{"compound": "ZrCa₆O₈", "space_group": "Fmmm", "method": "DFT-r2SCAN", "calculated minimum direct band gap [eV]": 4.20}
{"compound": "PbSi₁₇O₃₆", "space_group": "I-4", "method": "DFT-r2SCAN", "mass density [g/cc]": 2.55, "E_hull (compound itself excluded from the hull) [meV atom⁻¹]": 36, "E_coh [eV atom⁻¹]": 6.29}
{"compound": "Cu₃Sc₃Sb₄", "space_group": "I-43d", "method": "DFT-r2SCAN", "magnetic moment [μ_B/atom]": 0.0}
{"compound": "SmTlS₂", "space_group": "R-3m", "method": "r2SCAN+rVV10, without spin-orbit coupling, at 300 K", "DOS effective mass of electrons mde [m₀]": 3.29, "valence-band DOS effective mass [m₀]": 0.38}
{"compound": "Hf₄C₃O₂", "space_group": "P-3m1", "method": "DFT-r2SCAN", "formation energy from the elements [eV atom⁻¹]": -1.9}
{"compound": "Zr₃CdCeN₆", "space_group": "Cmc2₁", "method": "DFT-r2SCAN", "magnetic moment [μ_B/atom]": 0.0}
{"compound": "MoRe2As7", "space_group": "Fmm2", "method": "r2SCAN+rVV10", "magnetic moment [μ_B/atom]": 0.0}
{"compound": "Y₂RbAsS₂", "space_group": "P-3m1", "method": "DFT-r2SCAN", "magnetic moment [μ_B/atom]": 0.0}
{"compound": "BaYZnFeO5", "space_group": "P4mm", "method": "DFT-HSE06", "E_hull (compound itself excluded from the hull) [meV atom⁻¹]": 60}
{"compound": "AlLa₂O₃N", "space_group": "I4mm", "method": "DFT-HSE06", "calculated VBM–CBM gap [eV]": 2.2}
{"compound": "CuNdLi₂OSeS", "space_group": "Pmmn", "method": "r2SCAN+rVV10", "mass density [g/cc]": 5.09, "E_hull (compound itself excluded from the hull) [meV atom⁻¹]": 13}
{"compound": "CuAu-ordered AlGaAs₂", "method": "DFT-HSE06", "volume per atom [A^3/atom]": 23}
{"compound": "AlGaAc₂O₆", "space_group": "Fm-3m", "system": "(110)-oriented surface", "method": "DFT-r2SCAN", "remark": "may be polar", "surface energy [J/m2]": 3.7}
{"compound": "TiSi2-type titanium digermanide", "system": "(100)-oriented surface", "method": "r2SCAN+rVV10", "surface energy [J/m2]": 1.6}
{"compound": "MoGd₂O₆", "space_group": "I4₁/acd", "method": "DFT-HSE06", "calculated VBM–CBM gap [eV]": 3.7, "experiment": "MoGd2O6 (C2/c): band gap = 3.28 eV (powder, absorption edge from reflection spectrum)"}
{"compound": "SnGeO₃", "space_group": "R-3", "method": "evGW0", "calculated VBM–CBM gap [eV]": 4.4}
{"compound": "Na2Pd2Sb", "space_group": "Cmce", "method": "r2SCAN+rVV10", "formation energy from the elements [eV atom⁻¹]": -0.4}
{"compound": "Os₂SbP₇", "space_group": "P1", "method": "DFT-HSE06", "calculated VBM–CBM gap [eV]": 1.0}
{"compound": "Pt₂Co", "space_group": "R-3m", "method": "DFT-r2SCAN", "B0 [GPa]": 231}
{"compound": "K3Na(SeO4)2", "space_group": "C2/c", "system": "(310) surface", "method": "DFT-r2SCAN", "surface energy [J/m2]": 0.3}
{"compound": "Au₈Sc₆LaBaGe₈", "space_group": "P3", "method": "DFT-r2SCAN", "mass density [g/cc]": 9.15, "E_hull (compound itself excluded from the hull) [meV atom⁻¹]": 46, "E_coh [eV atom⁻¹]": 4.45, "electronic DOS g(EF) [per eV per atom]": 0.12}
{"compound": "Al₄InP₅", "space_group": "Cmc2₁", "system": "(100)-oriented surface", "method": "DFT-r2SCAN", "surface energy [J/m2]": 0.8}
{"compound": "Ba7LaMnNb15O48", "space_group": "P1", "method": "DFT-r2SCAN", "volume per atom [A^3/atom]": 14}
{"compound": "Zr₆CsBCl₁₄", "space_group": "Cmce", "method": "r2SCAN+rVV10", "mass density [g/cc]": 3.77, "E_hull (compound itself excluded from the hull) [meV atom⁻¹]": -41, "E_coh [eV atom⁻¹]": 4.96}
{"compound": "Co₂Mn₃As₅", "space_group": "P6₃/mmc", "method": "DFT-r2SCAN", "shear modulus [GPa]": 55, "Young modulus [GPa]": 140}
{"compound": "double perovskite barium indium tantalate", "method": "DFT-HSE06", "calculated VBM–CBM gap [eV]": 5.9}
{"compound": "TiO", "space_group": "Pm-3m", "method": "DFT-r2SCAN", "max. atomic moment [Bohr magnetons]": 0.22, "Js [T]": 0.21, "absolute value of the spin polarization at EF [%]": 14, "min(E_non-FM) − EFM [meV per magnetic atom]": 7.4}
{"compound": "ZnCo₃B₂", "space_group": "P6/mmm", "system": "(11-20)-oriented surface, NM calculation", "method": "DFT-r2SCAN", "surface energy [J/m2]": 2.1}
{"compound": "Li2Mg3Al2Te2Se5", "space_group": "P-3m1", "method": "r2SCAN+rVV10", "shear modulus [GPa]": 19, "Young modulus [GPa]": 48}
{"compound": "TiCr₂O₈", "space_group": "P2₁3", "method": "r2SCAN+rVV10", "mass density [g/cc]": 2.98, "E_hull (compound itself excluded from the hull) [meV atom⁻¹]": 12, "E_coh [eV atom⁻¹]": 5.35}
{"compound": "(NH4)2Cd(NH3)2(C2O4)Cl2", "space_group": "P-1", "method": "r2SCAN+rVV10", "volume per atom [A^3/atom]": 12}
{"compound": "ScLuSb₂", "space_group": "P4/mmm", "method": "r2SCAN+rVV10", "volume per atom [A^3/atom]": 27}